CaPt4Al6 [P-6m2], Ge substituting for Al (5-fold site), 1 in 18 | DFT-PBEsol | mean density of states in a window of roughly ±0.4 eV centred on E_F 0.366 states/eV per atom
BaMnN₃, (100) film, about 8 Å thick (on the ordered crystal's own axes) | DFT-HSE06 | calculated E_g 0.00 eV
Mg₄Ag₅Zn, (110) film, about 9 Å thick, with Cd for the outermost Mg | DFT-HSE06 (remark: doubtful) | mean density of states in a window of roughly ±0.2 eV centred on E_F 0.242 states/eV per atom
Cd2Mg2STe3 [Cm] | DFT-PBEsol | V/N 31.0 Å³ per atom
RbNaHg₂Br₆ [R3̄, #148], (112̄0) facet, 10.7 Å film | DFT-HSE06 (remark: doubtful: the cells may differ in a second way, such as a distortion that only some of them made, so their differences needn't come from the stated change) | calculated E_g 3.83 eV
breyite (CaSiO3) [P-1], In substituting for Ca (site 3 of 3), 1 in 6 | MACE-MPA-0 (machine-learned potential) | energy of substitution 4.89 eV
Au4Zn3In [Pmma], Al substituting for In, 1 in 4 | DFT-HSE06 | mean density of states in a window of roughly ±0.4 eV centred on E_F 0.210 states/eV per atom
SnS [Cmc21], sheet, 1 layer | HISS | calculated E_g 2.47 eV [observed: SnS (orthorhombic monolayer, Pnma): optical gap = 1.4 eV (monolayer, UV-visible absorption)]
Pt₂NiCuAl₆ [P3m1, #156] | DFT-r2SCAN | ΔH_f -0.77 eV per atom
Sb₆SeTe₈ [C2/m, #12], sheet, 2 layers | rVV10 | conduction band minimum below the vacuum level 4.68 eV
CaZn2TeO6 [R3] | DFT-HSE06 | ΔH_f -1.73 eV per atom
MgSe [R3m], P substituting for Se (site 3 of 3), 1 in 12 | AK13 | total spin magnetic moment of the cell 1 Bohr magnetons | maximum local spin moment 0.336 Bohr magnetons